DFT results

Formula  Space group  Case  Functional  Remark  Result  observed
NaAlSi  P4/nmm  -  SevenNet-l3i5 (machine-learned potential)  -  volume 20.8 Å^3/atom  volume 21.03 Å³/atom (diffraction)
Ca₂LaTaO₆  I4/m  -  MACE-MPA-0 (machine-learned potential)  without LO-TO splitting  top zone-centre optical mode 795 1/cm  -
V₂N  I4₁/amd  -  DFT-LDA  -  calculated bandgap 0.00 eV  -
Li₂O₃  C2/m  -  DFT (PBE)  -  volume 9.6 Å^3/atom  -
fluorite-type SrCl₂  -  -1% isotropic strain within the (001) plane  DFT (PBE)  -  reciprocal of the direction-averaged inverse hole effective mass 1.080 m₀; ΔE vs. the undeformed cell 1.389 meV per atom; mean in-plane normal stress in the tension-positive convention -0.775 GPa  -
GaAl₅PAs₅  P3m1  -  DFT (PBE)  -  D(E) averaged from about 0.4 eV below to about 0.4 eV above E_F 0.280 states/eV per atom  -
YF3  Fm-3m  on the lattice of BiF3  mBJ  doubtful  electron effective mass m* 1.21 m₀  -
Mn₆GaSn  P6̄m2  uniaxial strain ∥ [0001]: +0.8%  MACE-MPA-0 (machine-learned potential)  -  ΔE vs. the undeformed cell 0.365 meV per atom; applied uniaxial stress (σ > 0 for tension) 1.095 GPa  -
SrFeCO₂  P4/mmm  -  rev-vdW-DF2  -  magnetic moment per atom 0.33 μB/atom  -
Hf₄TiCN₄  R3m  -  SevenNet-l3i5 (machine-learned potential)  -  Voigt–Reuss–Hill shear modulus 127.2 GPa; isotropic Young's modulus in the Voigt–Reuss–Hill (VRH) scheme 324.8 GPa; C11 406.6 GPa; C12 161.2 GPa; C13 167.7 GPa; C33 381.8 GPa  Hf4TiCN4 (alloy, Fm-3m): Young's modulus 410 GPa (sound velocity)
ordered SnS₁.₇₅Se₀.₂₅  P3m1  +1.2% isotropic strain within the (0001) plane  PBE+D3(BJ)  -  a 3.733 angstrom; c-axis lattice parameter 23.04 angstrom; crystal density 4.648 g/cm³; average nearest-neighbor distance 2.609 angstrom; shortest Se–neighbor distance in the first coordination shell 2.697 angstrom; largest Se–ligand distance in the first coordination shell 2.697 angstrom  -
V₄AlTe₈  F4̄3m  -  WC  -  calculated bandgap 0.00 eV  -
WMo₆  Fmmm  -1% isotropic strain within the (010) plane  DFT (PBEsol)  -  largest W–ligand distance in the first coordination shell 2.721 angstrom; lattice strain Δd/d_0 of the (010) planes 0.901 %  -
L11 PdPt  -  -  MACE-MPA-0 (machine-learned potential)  -  volume 15.5 Å^3/atom  -
Nb₂O₅  Pmm2  -0.8% isotropic strain within the (010) plane  PET-OMat-S (machine-learned potential)  -  ΔE vs. the undeformed cell 2.114 meV per atom; mean in-plane normal stress in the tension-positive convention -3.349 GPa  -
wurtzite ZnS  P6₃mc  -  PET-MAD-S 1.6 (machine-learned potential)  -  volume 19.6 Å^3/atom  volume 19.81 Å³/atom (diffraction)
Ta₂S₅  I4/mmm  -  WC  -  E_form -0.54 eV atom⁻¹  -
ordered Na₂AuSb₀.₅As₀.₅  Amm2  -  DFT (PBEsol)  -  reciprocal of the direction-averaged inverse hole effective mass 0.272 m₀  -
normal spinel CuGa₂O₄  -  -  DFT-LDA  not the ground state  largest local spin magnetic moment μ_spin 0.545 μB  -
GaB₃P₄  P4̄3m  -  DFT (PBE)  -  B_0 131 GPa  -
VNbN₂  P3m1  -  r2SCAN meta-GGA  -  volume 12.0 Å^3/atom  -
Ti3MoSi4  Pm  -  r2SCAN meta-GGA  -  E_form -0.66 eV atom⁻¹  -
PbSi₅Ge₆  P3m1  -  DFT (PBE)  -  volume 23.5 Å^3/atom  -
D019 YAl₃  P6₃/mmc  -2.4% isotropic strain within the (0001) plane  r2SCAN meta-GGA  -  volume 18.8 Å^3/atom  -
Fe₇Co  Immm  -0.5% isotropic strain within the (001) plane  MEAM (force field)  -  ΔE vs. the undeformed cell 0.680 meV per atom; mean in-plane normal stress in the tension-positive convention -1.884 GPa  -
t-HfO₂  -  -3.6% isotropic strain within the (001) plane  DFT (PBEsol)  -  lattice strain Δd/d_0 of the (001) planes 1.925 %  -
BaSnZr₂O₆  P4/mmm  -  DFT (PBEsol)  -  volume 14.4 Å^3/atom  -
ordered Mg₀.₅Cd₀.₅S  P3m1  at the lattice parameters of MgCdSe₂  HSE06@PBE  -  calculated smallest valence-to-conduction band gap at the same k-point 2.369 eV  -
ordered Zr₀.₅Ti₀.₅S₂  R3̄m  -  DFT (PBEsol)  -  volume 17.1 Å^3/atom  -
Ga₂BiSe₄  P4/nnc  -  DFT (PBEsol)  -  reciprocal of the direction-averaged inverse hole effective mass 0.661 m₀  -
ScSbSeTe₂  Cm  -  DFT (PBEsol)  -  volume 28.4 Å^3/atom  -
AlAg  C2/m  -1% isotropic strain within the (100) plane  DFT (PBE)  -  a 9.881 angstrom; b-axis lattice constant 2.911 angstrom; c-axis lattice parameter 4.735 angstrom; crystal density 6.629 g/cm³; average nearest-neighbor distance 2.768 angstrom; shortest Ag–neighbor distance in the first coordination shell 2.768 angstrom  -